compound; space group; case; functional; remark; calculated bandgap [eV]; experimental value
hexagonal perovskite Ba5Ta4O15; -; -; HSE06; -; 4.63; band gap = 3.98 eV (powder, UV-vis diffuse reflectance)
Pb5Ge3O11; #143; -; revPBE+D3; D3 may have made this false; 2.50; band gap = 3.2 eV (single crystal, approximate)
Bi3O4Cl; #15; -; BLYP; -; 2.57; band gap = 3.16 eV (powder, optical absorption edge)
orthorhombic PbHfO3; #55; -; revTPSS; -; 2.64; band gap = 3.4 eV (perovskite, optical measurement)
rock salt SrTe; -; -; HSE06; -; 2.48; smallest direct gap = 3.6 eV (optical spectroscopy)
NiCO3; #167; -; r2SCAN; -; 3.04; -
rhombohedral BiI3; -; -; AM05; it relaxed far from the starting structure; 2.63; band gap = 1.7 eV
ordered GaSn0.5Ge0.5S3; #43; after r2SCAN+rVV10 structural relaxation; B3LYP; -; 2.53; -
Ba5In4Te4S7; #44; after r2SCAN+rVV10 structural relaxation; HISS; -; 2.39; band gap = 2.13 eV (optical absorption edge)
YCrO4; #141; -; HSE06; -; 2.23; -
FeOCl; #59; using the Hubbard-U-corrected r2SCAN-rVV10 structure; G₀W₀@r²SCAN+U; -; 3.43; band gap = 1.9 eV
Cs3Nb2AsSe11; #9; after r2SCAN+rVV10 structural relaxation; DD-RSH-CAM with spin-orbit coupling; -; 2.35; -
reedmergnerite (NaSi3BO8); -; -; r²SCANh; -; 6.95; -
orthorhombic Cd2SnO4; -; single point on the r2SCAN geometry; r²SCAN0; -; 3.13; -
Ba2YGaTe5; #36; -; PBE0; -; 1.78; band gap = 1.08 eV (powder, diffuse reflectance)
SrIn2O4; Pnma; on the r2SCAN structure; G₀W₀@PBE; -; 3.53; band gap = 3.6 eV (tunnel structure)
cubic SrTiO3; #221; -; rVV10; -; 1.81; band gap = 3.2 eV (298 K)
epsilon-FeSi; P213; -; PBEsol; -; 0.13; band gap = 0.06 eV (ε, B20)
BaZnOS; #63; single point on the r2SCAN geometry; mBJ; -; 3.36; optical gap = 3.9 eV (give or take 0.3, at an unstated temperature, by diffuse-reflectance spectroscopy)
beta-Na2S2; P63/mmc; -; HSE06; -; 2.36; -
BaLa2In2Se7; #55; after r2SCAN+rVV10 structural relaxation; G₀W₀@PBE; -; 1.64; -
Li(H2SeO3)(HSeO3); #7; single point on the r2SCAN geometry; PBE0; -; 6.63; optical gap = 4.9 eV (single crystal, 293 K, optical absorption edge)
CdMoTeO6; P-421m; on the r2SCAN+rVV10 structure; CAM-B3LYP; -; 7.32; band gap = 3.59 eV (tetragonal)
Bi12SiO20; #197; single point on the r2SCAN geometry; DD-r²SCANH with spin-orbit coupling; -; 3.73; band gap = 3.2 eV (single crystal)